| formula | space group | system | functional | remark | result | expt. |
|---|---|---|---|---|---|---|
| LiAg2TaSe4 | P-42m | - | PBEsol | - | lowest optical phonon at the zone centre (negative if imaginary) 40.95 cm⁻¹; mean electronic relative permittivity 4.848; long-wavelength refractive index (mean over directions) 2.202 | - |
| CuSnOS | P4/nmm | on the lattice of CuGeOS | r²SCAN+rVV10 | - | calculated band gap 0.0 eV | - |
| CCoMgRu2 | P4/mmm | - | PBEsol | - | lowest optical phonon at the zone centre (negative if imaginary) 102.0 cm⁻¹ | - |
| Cl6In2KTi | R3 | -2% uniaxial strain parallel to [1-100] | PET-OMat-S (machine-learned potential) | - | energy relative to the unstrained cell 0.206 meV/atom; uniaxial stress, positive in tension -0.116 GPa | - |
| PbCd2ZnSe4 | Cm | +0.8% biaxial strain in the (010) plane | PBEsol | - | volume 28 Å³ per atom | - |
| stannite-type Cu2S4SnZn | - | +2.25% uniaxial strain parallel to [110] | r²SCAN | - | volume 20 Å³ per atom | unstrained Cu2S4SnZn (I-4): volume 20.02 Å³/atom (293 K, diffraction) |
| As2Ba3Sb | P-62m | - | HSE06 | doubtful: it includes the strain energy of another functional's geometry | energy of formation -1.2 eV per atom | - |
| Ga2SeTe | P3m1 | - | HSE06+D3 | - | calculated smallest direct gap 1.185 eV | GaTe0.5Se0.5 (alloy, monoclinic, C2/m): band gap 1.8 eV (nanostructure, photoluminescence) |
| HfGa2F8 | C2/m | - | evGW@r²SCAN | - | calculated smallest direct gap 8.388 eV | - |
| SrPbMgH6 | P3m1 | - | optB86b-vdW | - | onset of strong absorption (10 per μm) 2.874 eV; reflectance at 589 nm 26.66 %; refractive index at 589 nm 3.135; extinction coefficient at 589 nm 0.004; refractive index at 193 nm 1.509; extinction coefficient at 193 nm 1.703 | - |
| In6SiSr2 | P-3m1 | - | MACE-MPA-0 (machine-learned potential) | - | volume 28 Å³ per atom | - |
| monoclinic tetrathiafulvalene (C6H4S4) | - | under 4 GPa pressure | DD-r²SCANH | - | calculated band gap 2.3 eV | - |